ordered NaCl0.6Br0.4 (#71) by PET-OMat-S (machine-learned potential) -> bulk modulus B 22 GPa
CsCl-type CoAl by DFT (PBEsol) -> density of states N(E) averaged over approximately E_F ± 0.2 eV 0.425 states/eV per atom, average Fermi velocity 3.173 10⁵ m/s, Voigt–Reuss–Hill shear modulus 117.5 GPa, E_Hill 293.6 GPa, C11 300.9 GPa, C12 141.9 GPa [experiment: Young's modulus = 294 GPa (B2)]
Ti2CN (#166) by DFT (PBE) -> density of states N(E) averaged over approximately E_F ± 0.2 eV 0.337 states/eV per atom, average Fermi velocity 5.903 10⁵ m/s
Ga2AlBN4 (#25) by HSE06@PBE -> calculated band gap 3.44 eV
BaSn3O4, 2D slab by DFT (PBE) -> calculated band gap 1.79 eV
Er12Mn2Sn3 (#139) by DFT (PBE) -> ΔE_f -0.29 eV/atom
YGaN2 (#166) by AM05 -> V/N 11.9 A^3/atom
PdNi3Ge2Si2 (#6), (100)-plane biaxial strain: +0.8% by DFT (PBEsol) -> a 5.296 angstrom, b-axis length 3.437 angstrom, lattice parameter c 5.860 angstrom, D_calc 7.535 g/cm3, average nearest-neighbour interatomic distance 2.330 angstrom, shortest Si–neighbor distance in the first coordination shell 2.299 angstrom
Ni2GeSi (Pmc21), -1% uniaxial strain along [010] by DFT-LDA -> calculated band gap 0.00 eV
SnS2, 2D slab, +2% in-plane biaxial strain by DFT (PBEsol) -> conduction-band effective mass 0.38 mₑ
ordered Na2S0.5Se0.5 (#123), (001)-plane biaxial strain: -1% by r2SCAN+D3(BJ) -> calculated band gap 2.90 eV
GaVS4 (#63) by DFT (PBEsol) -> V/N 20.2 A^3/atom
Rb4CuSbBr3 (#187) by PET-OMat-S (machine-learned potential) -> V/N 47.6 A^3/atom
MoZrTaS6, 2D slab by DFT (PBE) -> calculated band gap 0.00 eV
BaH2 (Pnma) by DFT (PBEsol) -> V/N 17.5 A^3/atom [experiment: volume = 18.54 Å³/atom (diffraction)]
Mg4GeSiO8 (#156), ε_[0001] = -1.6%, uniaxial by DFT (r2SCAN) -> calculated band gap 4.85 eV